DFT results

Mg2Cd2Se3Te in C2, Cu substituting for Cd, 8.33% Cu / LDA / calculated max. energy gap near E_F 1.102 eV / calculated energy of the lowest unoccupied state relative to the highest occupied state 0.000 eV
(10-10) trigonal TaMo2N3 surface in P-31m, no. 162, film 8.6 angstroms in thickness / HSE06 (remark: doubtful: it includes the strain energy of another functional's geometry) / specific surface energy 2.73 J/m^2
orthorhombic AgAlSnSe4 in Imma, no. 74, Br_Se (next to 1 Ag, 2 Al and 1 Sn), 1 of 16 replaced / HSE06 (remark: doubtful: it includes the strain energy of another functional's geometry) / energy of substitution -0.11 eV
(110) tetragonal TiPtAu surface in I4mm, no. 107, film 11.8 angstroms in thickness / r2SCAN / specific surface energy 1.53 J/m^2
orthorhombic CaAu2 in Imma, no. 74, V_Ca^×, 24-atom supercell / HSE06 / DOS within ~0.4 eV of E_F 0.262 states/eV per atom
orthorhombic Zr2WMoS8 in Pmm2, no. 25, V_S^× (next to 2 Mo and 1 Zr), 24-atom supercell / r2SCAN+SOC / DOS within ~0.4 eV of E_F 0.444 states/eV per atom
(100) tetragonal Mg2IrSi2 surface in P4/mbm, no. 127, film 12.4 angstroms in thickness / HSE06 / calculated band gap 0.00 eV
tetragonal ZrMnRh2 in P4/mmm, no. 123 / PBEsol+DMFT (remark: not the ground state) / largest local d moment surviving at long times in the paramagnet 3.947 μ_B / maximum short-time (τ = 0) d-shell moment 4.049 μ_B
monoclinic MgCd3SeTe3 in Pm, no. 6 / PBEsol (remark: doubtful) / static ε_r 11.0
orthorhombic RuPb3O6 in Cmc2_1, no. 36, V_O^× (site 1 of 4), supercell size: 40 atoms, reference: pure elements / rVV10 (remark: doubtful) / ΔE_f 1.93 eV
hexagonal Nb4InGaB2 in P-6m2, no. 187, Hg_Ga, 1 of 4 replaced / vdW-DF-cx / DOS within ~0.4 eV of E_F 0.376 states/eV per atom
(11-20) trigonal CoAu2AgIn surface in P3m1, no. 156, film 8.7 angstroms in thickness / HISS / calculated band gap 0.00 eV
(11-20) hexagonal V4AlC2P surface in P-6m2, no. 187, film 5.9 angstroms in thickness / HSE06 / DOS within ~0.2 eV of E_F 0.474 states/eV per atom
Pd5Ag2 in C2/c, (110) surface, 9.0 Å film / r2SCAN / calculated band gap 0.00 eV
cubic Ti2Ni in Fd-3m, no. 227 / LDA / DOS within ~0.4 eV of E_F 1.472 states/eV per atom
(010) rhombohedral MgHg4Te5 surface in R3m, no. 160, film 9.2 angstroms in thickness / AM05 (remark: doubtful: it includes the strain energy of another functional's geometry) / specific surface energy 0.21 J/m^2
1T-PtSe2 in P-3m1, no. 164, Rh_Pt, 1 of 9 replaced / r2SCAN-L (remark: doubtful: it includes the strain energy of another functional's geometry) / energy of substitution -0.18 eV
tetragonal La2Au3AgAl4 in P-4m2, no. 115, Ag_Au^× (5-fold site), 30-atom supercell / HSEsol / DOS within ~0.4 eV of E_F 0.440 states/eV per atom
Ti3Sn in I4/mmm, (100) surface, 8.0 Å film / LDA / electron work function 4.09 eV
U2AsN2 in P-3m1 / PBEsol / DOS within ~0.4 eV of E_F 1.699 states/eV per atom / spin polarization P close to the Fermi level 56.51 % / largest atomic spin magnetic moment 1.038 μ_B [measured: ordered moment 1.6 μB (for U, 4 K, neutron diffraction)]
TbB2, (11-20) surface slab, thickness ≈ 8 Å, Lu substituted for the outermost Tb / PBEsol / electron work function 3.37 eV
BaAuIn2Si in I4mm / r2SCAN+SOC / DOS within ~0.4 eV of E_F 0.334 states/eV per atom
AgIn2PSe2 in I-4m2 / GW (G0W0 from r2SCAN) / calculated band gap 0.68 eV
(100) tetragonal UAsS surface in I4/mmm, no. 139, film 5.7 angstroms in thickness / HSE06 / net magnetization 0.69 μB/atom
orthorhombic In4PAsBi2 in Amm2, no. 38 / PET-OMAD-S (machine-learned potential) / formation energy -0.02 eV/atom
cubic Ni7Al in Fm-3m, no. 225, Zn_Al, 1 of 4 replaced / PET-OMat-S (machine-learned potential) / energy of substitution 1.14 eV
(010) monoclinic InGaBP3 surface in Cm, no. 8, film 7.3 angstroms in thickness / PET-OMAD-S+D3(BJ) (machine-learned potential) / specific surface energy 1.07 J/m^2
InGaSeTe in P63mc, Zn substituting for In, 1 in 8 / LDA+U (remark: doubtful) / net μ_spin per cell 0.407 μ_B / largest atomic spin magnetic moment 0.021 μ_B
hexagonal CaRh6Ge3Sb in P-6m2, no. 187, Sn_Ge, 1 of 9 replaced / HSE06 / DOS within ~0.4 eV of E_F 0.267 states/eV per atom
MoO3-II in P21/m, Ge substituting for Mo, 1 in 8 / r2SCAN+rVV10 / net μ_spin per cell 2 μ_B / largest atomic spin magnetic moment 1.127 μ_B
(10-10) hexagonal Hf3Zr3AuSb2 surface in P-62m, no. 189, film 6.7 angstroms in thickness / EV93 / DOS within ~0.2 eV of E_F 1.397 states/eV per atom
CsReCl6, (11-20) surface slab, thickness t ≈ 14 Å (ordered-cell indices), F substitution at the outermost Cl sites / r2SCAN / largest atomic spin magnetic moment 1.443 μ_B